Computed values

pyrite-type TiO₂ / OFR2 / atomic volume 9.5 Å³/atom [observed: TiO2 (P42/mnm): volume 10.41 Å³/atom (diffraction)]
Pt₂CuAl [I4/mmm, no. 139] / PET-MAD-S 1.6 (machine-learned potential) / atomic volume 13.8 Å³/atom
TiGeS₂Se₂ [P3̄m1, no. 164] / LDA / atomic volume 19.4 Å³/atom
Ta₅Fe [P4/mmm, no. 123], +2.4% biaxial strain in the (100) plane / PET-OMat-S (machine-learned potential) / atomic volume 17.3 Å³/atom
NiCu4 [I4/m] / PET-OMAD-S (machine-learned potential) / atomic volume 11.1 Å³/atom
La₂O₂Te [I4/mmm, no. 139], +2.25% uniaxial strain along [110] / PET-OMat-S (machine-learned potential) / atomic volume 22.9 Å³/atom [observed: unstrained La2O2Te (I4/mmm): volume 22.13 Å³/atom (diffraction)]
Au₂In₂Sb [P3̄m1, no. 164], -4.5% uniaxial strain along [11-20] / HSE / atomic volume 24.1 Å³/atom
V₆CuAu [Pm3̄, no. 200] / LDA (remark: doubtful) / atomic volume 12.9 Å³/atom
Mo₂PtRh [Cmmm, no. 65] / MS-PBEl / atomic volume 14.7 Å³/atom
Th3P4-type Zr₃N₄, -1% biaxial strain in the (001) plane / r²SCAN+SOC / atomic volume 11.0 Å³/atom [observed: unstrained Zr3N4 (I-43d): volume 10.94 Å³/atom (diffraction)]
Cu2ZnSiSeSTe2 [Cm] / r²SCAN+D3(BJ)-ATM / atomic volume 22.6 Å³/atom
MnCu₄In [F4̄3m, no. 216] / GAM / atomic volume 15.0 Å³/atom
VSi [P2₁3, no. 198] / HSE12s / atomic volume 12.8 Å³/atom
chalcopyrite Ga₀.₅Al₀.₅N / r²SCAN / atomic volume 10.9 Å³/atom
CrNi₅ [Cmmm, no. 65] / HSE (remark: doubtful) / atomic volume 11.8 Å³/atom
Ta₂NbRe [Fm3̄m, no. 225] / LDA / atomic volume 16.4 Å³/atom
Mg₂TiAl [F222, no. 22] / r²SCAN / atomic volume 19.2 Å³/atom
MgY₂SiO₆ [I4/m, no. 87] / r²SCAN / atomic volume 10.2 Å³/atom
Ga₂Al₂P₃Bi [P3m1, no. 156] / r²SCAN / atomic volume 22.9 Å³/atom
SrAgO₂ [P4/mmm, no. 123] / OFR2 / atomic volume 14.6 Å³/atom
Sc₂RuAl [Fm3̄m, no. 225] / PET-OMat-S (machine-learned potential) / atomic volume 17.9 Å³/atom
SrMg₂O₃ [Immm, no. 71] / GGA-PBEsol / atomic volume 12.1 Å³/atom
BeO [Pm3̄n, no. 223], at 15 GPa / GGA-PBEsol / atomic volume 7.8 Å³/atom [observed: BeO (P63mc) at ambient pressure: volume 6.90 Å³/atom (diffraction)]
Ge₄SSe₂Te [C2/m, no. 12] / PET-OMAD-S (machine-learned potential) / atomic volume 21.9 Å³/atom
La₆AsP₃Se₂ [C2, no. 5] / r²SCAN+SOC / atomic volume 28.4 Å³/atom
BeCd4S5 [I-4], at 1 GPa / GGA-PBEsol / atomic volume 21.7 Å³/atom
SnO₂ [Cc, no. 9] / LDA / atomic volume 20.5 Å³/atom [observed: SnO2 (P42/mnm): volume 11.91 Å³/atom (diffraction)]
FeGa2S4 [P-42m] / HSE (remark: not the ground state) / atomic volume 21.4 Å³/atom [observed: FeGa2S4 (P-3m1): volume 19.91 Å³/atom (diffraction)]
delafossite AgInO₂ [R3̄m, no. 166], -3% uniaxial strain along [11-20] / GGA-PBEsol / atomic volume 14.4 Å³/atom [observed: unstrained AgInO2 (R-3m): volume 14.63 Å³/atom (diffraction)]
ordered SrSe₀.₅Te₀.₅ [P4/mmm, no. 123] / GGA-PBEsol / atomic volume 33.0 Å³/atom
half-Heusler TiPdGe, -1.5% biaxial strain in the (110) plane / vdW-DF-C09 / atomic volume 16.8 Å³/atom [observed: unstrained TiPdGe (P-62m): volume 15.52 Å³/atom (293 K, diffraction)]
HfNb₂N [P4/nmm, no. 129] / GGA-PBEsol / atomic volume 14.7 Å³/atom